Computed values

tetragonal ZrMo₂B₂ [P4/mbm], spin-orbit: if heavy by r²SCAN → logarithmic mean energy of the phonons that couple 26.1 meV, product of λ and the phonons' mean square energy in r2SCAN, with any correction for spin-orbit coupling 316 meV²
rhombohedral Ho₂Co₁₅Ni₂ [R-3m] by r²SCAN+DMFT at 600 K with a fixed double counting (remark: 4f levels left out) → daylight transmittance of a metal's 10 nm film by DMFT 22 %, paramagnet's gap in DMFT's optics 0.0 eV, weight of the conductivity under 0.5 eV by DMFT, as a share of the bands' 85 %, absorption coefficient at 5000 nm by DMFT 39.7 per μm, reflectance at 5000 nm by DMFT 89 %, solar absorptance of a flat surface by DMFT 32.4 %
monoclinic C₂F₄ (TFE) [P2₁/c], (001) surface by r²SCAN+rVV10 → surface energy 0.14 J/m²
monoclinic MnCrF₅ [C2/c] by r²SCAN+U → density 3.71 g/cm³, energy above competing phases 15 meV/atom [experimental value: MnCrF5 (orthorhombic): density = 3.73 g/cm³ (X-ray density)]
Cu3SbSe3 [P212121] by DD-RSH-CAM with spin-orbit coupling → calculated excess of the least direct gap over the band gap by DD-RSH-CAM 0.24 eV
Hf2ZrN4 [Pnma] by r²SCAN → volume 12.0 Å³ per atom
monoclinic SnSiO₃ [P2/c], (010) surface by r²SCAN+rVV10 → surface energy 0.77 J/m²
tetragonal BaFe₂As₂ (Ba-122) [I4/mmm] by r²SCAN → bulk modulus 60 GPa [experimental value: bulk modulus = 65.7 GPa (tetragonal ThCr2Si2-type, 300 K, high-pressure synchrotron powder XRD)]
SrSn3S4 [R3m], carriers: holes by PBEsol, with HSE06's band energies → hole mobility from full matrix elements, along the best axis 180 cm²/(V s), hole mobility in the basal plane, where the crystal is tetragonal, trigonal or hexagonal 150 cm²/(V s), hole mobility along c, where the crystal is tetragonal, trigonal or hexagonal 180 cm²/(V s), weighted hole mobility, the mobility times the density-of-states mass to the power 3/2 33 cm²/(V s), momentum relaxation time of holes 31 fs, size of the Seebeck coefficient with 10¹⁸ holes per cm³, by that model 330 μV/K
hexagonal FeBrCl [P6₃mc] by HSE → calculated band gap 3.66 eV
orthorhombic AgGaTe₂ (silver gallium telluride) [Ibam] by r²SCAN+rVV10 → net moment 0.00 μB per atom
Al2SnTe [I-42d] by r²SCAN → lattice thermal conductivity in its best direction at 300 K by the Boltzmann equation in r2SCAN 19.31 W/(m K)
orthorhombic Mn₃NiP₂ [Pmc2₁] by r²SCAN → energy of formation -0.61 eV per atom
zinc-blende ZnPo by r²SCAN+rVV10 → bulk modulus 45 GPa
MgNi4Al3 [R-3m] by r²SCAN, from the optical spectrum → plasma energy of the free electrons 6.56 eV
orthorhombic EuDyCuS₃ [Pnma] by r²SCAN+rVV10 (remark: 4f moments left out; the magnetic order is undecided) → net moment 0.00 μB per atom
Ba2ZnWO6 [Fm-3m] by Boltzmann equation in r²SCAN+U → share of the lattice thermal conductivity that is tunnelling between modes at 300 K by the Boltzmann equation in r2SCAN+U 7.33 %, ratio of the best direction's lattice thermal conductivity to the worst's at 300 K by the Boltzmann equation in r2SCAN+U 1.00, lattice thermal conductivity in its worst direction at 300 K by the Boltzmann equation in r2SCAN+U 4.46 W/(m K), mean width of the phonons, as a share of their frequency, at 300 K by the Boltzmann equation in r2SCAN+U 2.27 %, mean lattice thermal conductivity at 300 K by the Boltzmann equation in r2SCAN+U 4.46 W/(m K)
orthorhombic Hf₃NiN [Cmcm] by r²SCAN → volume 15.5 Å³ per atom
NaCl-type scandium monoselenide by r²SCAN with the coupling to phonons → Sommerfeld coefficient γ in r2SCAN, with any correction for spin-orbit coupling 6.94 mJ/(mol K²)
monoclinic K₂WO₄ (dipotassium tungstate) [C2/m], (20-1) surface by r²SCAN+U → ionization potential 5.11 eV
tetragonal Cu₄MnSe₄ [I-42m], temperature: 300 by HSE (remark: without scattering by electrons or spins, k-mesh untested; metallic, and in good metals electrons carry most of the heat; the lattice part leaves out scattering by electrons, so may be too high) → lattice thermal conductivity in its best direction at 300 K by the Boltzmann equation in HSE06 2.31 W/(m K), mean lattice thermal conductivity with one isotope of each element at 300 K by the Boltzmann equation in HSE06 2.21 W/(m K), lattice thermal conductivity along a at 300 K by the Boltzmann equation in HSE06 2.31 W/(m K), lattice thermal conductivity along b at 300 K by the Boltzmann equation in HSE06 2.31 W/(m K), lattice thermal conductivity along c at 300 K by the Boltzmann equation in HSE06 1.99 W/(m K)
orthorhombic K₃In₄Bi₄ [Immm], (011) surface by r²SCAN+rVV10 → work function 3.44 eV
tetragonal In₂SbP [I-42d] by r²SCAN+rVV10 → lattice thermal conductivity in its best direction at 300 K by the Boltzmann equation in r2SCAN 13.57 W/(m K)
tetragonal CuAlBr₄ (copper(I) tetrabromoaluminate) [P-42c] by HSE → calculated least direct gap 4.09 eV [experimental value: optical gap = 4.39 eV (powder, diffuse reflectance onset)]